DFT results

compound, symmetry, functional, remark, net magnetic moment μ [μB per atom], expt.
Ba2CePdO6, Fm-3m, HSE06, -, 0.00, -
MnCoSrN₂, Cmcm, r2SCAN, -, 0.00, -
La4Cu3MoO12, P63/mmc, r2SCAN+U, the magnetic order is undecided, 0.00, -
Bi2Ni2O5, P21/c, r2SCAN+U+rVV10, -, 0.00, -
Zn₃GeO₅, P6₃/mmc, r2SCAN, -, 0.00, -
Hf2Mn3Ge, R-3m, r2SCAN, -, 0.27, -
Ti₄CuN₃, P6₃/mmc, r2SCAN, -, 0.00, -
NbCo₂SrN₃, P4/nmm, r2SCAN, the magnetic order is undecided, 0.36, -
Zr₉C, P6₃/mmc, r2SCAN, -, 0.00, -
Co₃ScGe₃, C2/m, r2SCAN, -, 0.00, -
Au₂Ca₂O₃, Pmm2, r2SCAN, the magnetic order is undecided, 0.00, -
cobalt pyroarsenate, P1, r2SCAN+U, -, 0.00, -
Ni₂Mn₂SiAs, P-6, r2SCAN, -, 0.00, -
iron antimonate, P-42₁m, r2SCAN+U, -, 0.00, -
Ba2CaRuSb3, P-1, r2SCAN, -, 0.00, -
YSm₂LiTe₅, Cmc2₁, r2SCAN, 4f moments left out, 0.00, -
Co₂O₅P, I4₁/amd, r2SCAN+U, -, 0.00, -
BeGeW₂Te₆, Cmmm, r2SCAN+rVV10, -, 0.00, -
AuScGeO5, P-1, r2SCAN, -, 0.00, -
Ni₄CsAs₇, R-3, r2SCAN, -, 0.00, -
perovskite strontium cobaltite, -, r2SCAN, -, 0.57, saturation moment per atom 0.5 μB (cubic perovskite)
Hf₂GeN₄, Cmmm, r2SCAN, -, 0.00, -
Be₄CN, R-3m, r2SCAN, -, 0.00, -
Mn2Te2Se, C2/m, r2SCAN+rVV10, -, 0.00, -